GGA-PBEsol predicts that SrTiO3 [Imma] (-1.5% uniaxial strain along [100], other dimensions held) has an energy difference ΔE with respect to the unstrained lattice of 3.103 meV/atom and a stress along the uniaxial loading direction (positive for tension) of -5.183 GPa.

Experimentally, CuO (C2/c) at ambient pressure has a volume of 10.13 Å³/atom (diffraction). GGA-PBEsol gives rock-salt CuO (at 16 GPa) an atomic volume of 8.5 A^3/atom.

GGA-PBE gives La2Fe2Zn3Pb [Cmcm] an E_f of -0.15 eV/atom.

optB88-vdW gives Cs4GaNbBr12 [R-3m] an E_f of -1.67 eV/atom.

In experiments on Se (granular) at ambient pressure, the density is 4.8 g/cm³. r²SCAN gives Se [Pbam] (at 1 GPa) a mass per unit volume of 5.231 g/cm^3, an average nearest-neighbor distance of 2.382 Å and a min. NN distance for Se of 2.382 Å.

PET-OMat-S (machine-learned potential) predicts that quartz (SiO2) [P3221] (+2.4% biaxial strain in the (0001) plane) has an energy difference ΔE with respect to the unstrained lattice of 4.158 meV/atom and an average in-plane stress (tensile positive) of 2.005 GPa.

GGA-PBEsol gives CrSi4NbN6 [P-3m1] a net magnetic moment μ of 0.27 Bohr magnetons per atom.

rVV10 predicts that an atomically thin sheet of PtMoSeTe3 (remark: doubtful) has a vacuum work function of 4.39 eV.

PBE+D3(BJ) predicts that Cu2InAlS4 [I-4] has an atomic volume of 19.7 A^3/atom.

HSE06+D3(BJ) gives Cs6OBr4 [R-3c] (-1.6% biaxial strain in the (0001) plane) a computed lowest direct band-gap energy E_dir of 2.951 eV.

optB88-vdW gives MgReSbBi [I4/mmm] (at 1 GPa) an atomic volume of 23.6 A^3/atom.

HSE06@PBE gives YBO3 [Pm-3m] a computed lowest direct band-gap energy E_dir of 5.341 eV.

SCAN predicts that ScCu2GaO4 [P-3m1] has a conduction-band effective mass of 0.50 m0.

LDA gives Zn2SSe [P3m1] (at 3 GPa) a lowest zone-center optical phonon frequency (negative if imaginary) of 29.46 1/cm.

r²SCAN predicts that Si2CGe [I-42d] (+2% biaxial strain in the (001) plane) has a length of lattice vector a of 5.070 Å, a c-axis length of 9.495 Å, a mass per unit volume of 3.831 g/cm^3, an average nearest-neighbor distance of 2.066 Å, a shortest C–neighbor distance in the first coordination shell of 1.963 Å and a first-shell C bond distance (max.) of 1.963 Å.

r²SCAN gives Ba2TaIrO6 [P4/mmm] (+4.5% biaxial strain in the (001) plane) a relative change in the (001) interplanar spacing of -1.710 %.